Computed values

Calculations on magnesium zinc sulfide (MgZn2S3) (space group No. 44) with LAK yield a calculated bandgap of 3.51 eV.
With MACE-MPA-0 (machine-learned potential), we obtain for AlZnAsSe (space group No. 160) an elastic tensor component C44 of 28.98 GPa, a Poisson's ratio νH in the Hill approximation of 0.299, an isotropic aggregate VP of 5.080 km/s, a polycrystalline shear wave velocity of 2.722 km/s and a Debye temperature derived from elastic moduli of 316.0 K.
With DFT (PBEsol), we obtain for the (110) surface of Fe5PtPdNi3 (space group P4mm) (7.3 Å film) a mean nearest-neighbour distance of 2.453 Å, an extent of the slab's atomic coordinates along the surface normal of 5.838 Å and a smallest interatomic separation of 2.367 Å.
Calculations on V_Pd^0 (site 2 of 3) in intermetallic Ba2Pd4ZnIn3 (space group No. 21) (30-atom cell, from the pure elements) with BEEF-vdW (remark: doubtful: it includes the strain energy of another functional's geometry) yield a defect formation enthalpy ΔHf of 0.81 eV.
With mTASK, we obtain for the (10-10) surface of AuCoS2 (space group R-3m) (5.7 Å film) an E_vac − EF of 4.88 eV.
With DFT-LDA, we obtain for the (100) surface of gallium aluminum arsenide (GaAl2As3) (space group No. 31) (10.0 Å film) a valence band maximum below the vacuum level of 5.26 eV.
Calculations on intermetallic BaRh2In (space group No. 194) with DFT (PBEsol) (remark: without LO-TO splitting) yield a highest Γ-point phonon frequency of 215 cm⁻¹.
Calculations on intermetallic FeAl (space group No. 74) with r2SCAN meta-GGA yield a density of states within about 0.2 eV of the Fermi energy of 0.550 states/eV per atom, an average Fermi velocity of 3.983 10⁵ m/s, a spin polarization near EF of -52.29 % and a maximum spin magnetic moment on a single atom of 2.416 Bohr magnetons. When FeAl (Pm-3m) is measured, the ordered moment is 0 μB (for Fe).
With r2SCAN meta-GGA, we obtain for Sn_Se (next to 2 Cu and 2 Ge) in orthorhombic Cu2GeSe3 (1 in 15) a density of states within about 0.4 eV of the Fermi energy of 0.219 states/eV per atom.
With HSE06 hybrid DFT, we obtain for barium zinc antimonide (BaZn2Sb2) (space group No. 62) a calculated bandgap of 0.29 eV.
With SG4, we obtain for the intermetallic La2Pd6In(10-11) surface (space group No. 164) (11.6 Å film) a density of states within about 0.2 eV of the Fermi energy of 0.320 states/eV per atom.
With HSE06 hybrid DFT, we obtain for F_i^0 in thallium copper selenide (TlCuSe) (space group No. 129) (24-atom cell, from the pure elements) (remark: doubtful: it includes the strain energy of another functional's geometry) a defect formation enthalpy ΔHf of -2.32 eV.
With HISS, we obtain for the (110) surface of VPd (space group Pnma) (7.9 Å film) a density of states within about 0.2 eV of the Fermi energy of 0.509 states/eV per atom.
Calculations on the intermetallic NbRhNi(100) surface (space group No. 38) (13.5 Å film) with DFT (PBEsol) yield a surface formation energy of 2.63 J/m².
Calculations on Bi2Sb2SeTe5 (space group Imm2) with OFR2 (remark: doubtful: it includes the strain energy of another functional's geometry) yield an enthalpy of formation of -0.03 eV/atom.
Calculations on the intermetallic Hf5AlPb2(101) surface (space group No. 140) (4.9 Å film) with HSE06 hybrid DFT (remark: doubtful: it includes the strain energy of another functional's geometry) yield a surface formation energy of 1.49 J/m².